Calculated properties

crystal & symmetry & case & theory & remark & result & experiment \\
\hline
Ga2AlB2As5 & R3m & R3m order with 20% unlike pairs & HSE & - & E_rel (reference: R3m ordering, 40% unlike pairs) 4.886 meV atom⁻¹ & - \\
triclinic AlAsSSe3 & P1, triclinic & [010] axis strained uniaxially by +0.8% & GGA-PBEsol & - & average volume per atom 25.4 A^3/atom & - \\
monoclinic SnInCu & C2/m, monoclinic & with the lattice vectors of AuInSn & TM & - & mean density of states in a window of roughly ±0.2 eV centred on EF 0.472 states/eV per atom & - \\
rhombohedral VMgN2 & R-3m, rhombohedral & AFM, alternating (0001) planes & HSE & doubtful: it includes the strain energy of another functional's geometry & energy difference E − EFM (reference initialized as FM) 0.62 meV per V atom & - \\
tetragonal SnTiBa2O6 & P4/mmm, tetragonal & +3.6% [001]/[110] shear strain & HSE & - & electron effective mass 0.38 m_e & - \\
tetragonal Al2Ni9Si & P4/mmm, tetragonal & under 4.5 GPa & r²SCAN & - & cell length a 3.481 Å; cell length c 10.44 Å; theoretical density 8.014 g/cm³; mean NN distance 2.440 Å; minimum first-shell coordination distance d_min of Al 2.462 Å; maximum distance from Al to its first-shell neighbors 2.494 Å & - \\
hexagonal AlSn4C2Se & P-6m2, hexagonal & - & HSE & - & computed band gap Eg 0.00 eV & - \\
rhombohedral Co3AsO8 & R-3m, rhombohedral & under 5 GPa & r²SCAN & - & near-EF spin polarization -74.33 %; maximum spin magnetic moment on a single atom 0.496 μ_B & - \\
monoclinic IrPd2CoGe8 & C2, monoclinic & - & AM05 & - & mean density of states in a window of roughly ±0.4 eV centred on EF 0.321 states/eV per atom & - \\
L12 FePt3 & Pm-3m & -0.8% uniaxial strain along [111] & GGA-PBEsol & not the ground state & average volume per atom 14.3 A^3/atom & unstrained FePt3 (Pm-3m): volume 14.42 Å³/atom (diffraction) \\
monoclinic CrZr5N6 & C2/m, monoclinic & - & HSE & not the ground state & average volume per atom 11.4 A^3/atom & - \\
tetragonal NpPSe & P4/nmm, tetragonal & - & GGA-PBEsol & - & total magnetic moment per atom 1.13 μB per atom & - \\
CsZnCoH6 & P312 & - & SevenNet-0+D3(BJ) (machine-learned potential) & - & c44 8.66 GPa; polycrystalline Poisson's ratio ν (Hill average) 0.295; polycrystalline longitudinal elastic wave velocity vl 3.197 km s⁻¹; polycrystalline transverse sound velocity 1.725 km s⁻¹; Debye temperature from elastic wave velocities 250.8 K & - \\
tetragonal Al2Co2RhRuTi2 & P-4m2, tetragonal & - & PET-OMat-S (machine-learned potential) & - & formation energy -0.77 eV per atom & - \\
C18H15NO2 & P21 & at 1.5 GPa & optB88-vdW & - & computed Eg^dir 3.019 eV & - \\
trigonal MnNaCs2H6 & P-3m1, trigonal & +1.5% (0001) biaxial strain & HSE & - & total magnetic moment per atom 0.20 μB per atom & - \\
monoclinic NbTiSi4 & C2/m, monoclinic & +3% (001) biaxial strain & MS2 & - & mean density of states in a window of roughly ±0.4 eV centred on EF 0.427 states/eV per atom & - \\
C6H6S6 & P21/c & +2.4% uniaxial strain along [010], other dimensions held & r2SCAN+D4 & - & mh* (harmonic average over directions) 3.609 m_e & - \\
orthorhombic MgLi2I4 & Cmmm, orthorhombic & - & HSE & - & theoretical density 4.202 g/cm³; mean NN distance 2.942 Å; cell length a 8.549 Å; unit cell dimension b 12.01 Å; cell length c 4.202 Å; mean first-shell distance at the I site 2.974 Å & - \\
ZrCo2NiSi5 & P3m1 & - & OFR2 & - & computed band gap Eg 0.00 eV & - \\
monoclinic InMg & C2/m, monoclinic & - & PET-OMat-S (machine-learned potential) & - & average volume per atom 23.7 A^3/atom & InMg (P4/mmm): volume 23.03 Å³/atom (diffraction) \\
double perovskite MoFeBa2O6 & Fm-3m, cubic & -0.8% (110) biaxial strain & GGA-PBEsol & - & total magnetic moment per atom 0.40 μB per atom & unstrained MoFeBa2O6 (Fm-3m): saturation moment per atom 0.37 μB (polycrystal, 8 K, SQUID magnetometry) \\
monoclinic Al2MgSe2S2 & C2, monoclinic & - & DFT-LDA & - & electron effective mass 0.39 m_e & - \\
Ca4Fe4P4CN3 & I4mm & - & HSE & - & computed band gap Eg 0.00 eV & - \\
tetragonal ScIrBa2O6 & P4/mmm, tetragonal & P4/mmm configuration, 67% heteroatomic pairs & TM & doubtful: the run may have ended in a false, metastable or unconverged electronic or spin state & mean density of states in a window of roughly ±0.4 eV centred on EF 0.549 states/eV per atom; maximum spin magnetic moment on a single atom 0.002 μ_B & - \\
triclinic SnPbGePAs & P1, triclinic & - & SOGGA & - & mean density of states in a window of roughly ±0.2 eV centred on EF 0.214 states/eV per atom & - \\
tetragonal NaCsPo & P4/nmm, tetragonal & - & mBEEF & - & average volume per atom 44.1 A^3/atom & - \\
Mg4Nb2O9 & P63/m & - & r²SCAN & - & computed band gap Eg 4.46 eV & - \\
cubic HgRb2F6 & Fm-3m, cubic & - & DFT-LDA & - & mean density of states in a window of roughly ±0.2 eV centred on EF 0.847 states/eV per atom & - \\
monoclinic VCaI4 & P2/m, monoclinic & - & HSE06+D3(BJ) & - & total magnetic moment per atom 0.50 μB per atom & - \\
ZrSe3 & Cmcm & -2% biaxial strain in the (010) plane & r2SCAN+D3(BJ) & - & average volume per atom 23.6 A^3/atom & unstrained ZrSe3 (P21/m): volume 23.89 Å³/atom (diffraction) \\
Kr & Fm-3m & at 2 GPa & HISS & - & computed band gap Eg 9.49 eV & Kr (solid, Fm-3m) at ambient pressure: band gap 11.61 eV \\